First-principles data

PbTiO3 in Pm-3m / r²SCAN+SOC / computed band gap 1.87 eV
Mo<sub>2</sub>S<sub>3</sub>Se in Pmc2<sub>1</sub> / rev-vdW-DF2 / energy relative to the Pmm2 order -2.387 meV/atom
Bi<sub>3</sub>In<sub>2</sub>Sb in P-6m2 / DFT-LDA (remark: doubtful) / density of states within about 0.2 eV of the Fermi level 0.611 states/eV per atom
Cd3S3O10 in P21 / GGA-PBEsol / formation energy -1.34 eV/atom
C<sub>6</sub>Si<sub>5</sub>Ta in P3m1 / rev-vdW-DF2 / density of states within about 0.4 eV of the Fermi level 0.152 states/eV per atom
BiSbPI in P3m1 / DFT-LDA (remark: doubtful: it includes the strain energy of another functional's geometry) / formation energy -0.20 eV/atom
CCaSeZr in P3m1 / GGA-PBE (remark: doubtful) / electron effective mass 1.64 m_e
ReMoSe4, sheet / LDA+SOC / work function 4.55 eV
silver copper iodide (Ag<sub>3</sub>CuI<sub>4</sub>) in P-43m / GFN1-xTB (tight binding) / hole mass (harmonic mean over directions) 0.710 m_e
cubic perovskite Br<sub>3</sub>CsPb / r²SCAN / computed band gap 2.04 eV
NaCl-type BrNa / HSE06@PBE / computed band gap 5.30 eV [measured: band gap = 7.1 eV]
PbGeCSi in Pm, +1.5% biaxial strain in the (001) plane / GGA-PBEsol / longest distance from Ge to its first shell of neighbours 2.501 Å / strain normal to the (001) plane -0.554 %
TiGaO3 in R3c / r²SCAN (remark: doubtful: it includes the strain energy of another functional's geometry) / formation energy -2.50 eV/atom
tin zinc oxide (SnZnO<sub>2</sub>) in R3m / MACE-MPA-0 (machine-learned potential) / elastic constant C11 125.4 GPa / elastic constant C12 74.22 GPa / elastic constant C13 7.05 GPa / elastic constant C33 14.41 GPa / elastic constant C44 -13.34 GPa
SSeZn<sub>2</sub> in R3m / HSE06@PBE / computed band gap 2.58 eV
bcc Mo / DFT-LDA / volume 15.2 Å³/atom [measured: volume = 15.58 Å³/atom (diffraction)]